At the RPBE level, NdB4 in P4/mbm, No. 127 shows a unit-cell edge length a of 7.281 Å and a c-axis lattice parameter of 4.147 Å. In experiments on it, a = 7.178, c = 4.1 Å (diffraction). According to optB86b-vdW, GdB6 in Pm-3m, No. 221 has a unit-cell edge length a of 4.106 Å. In the lab, GdB6 (Pm-3m) shows a = 4.13 Å (CaB6 type (D21)).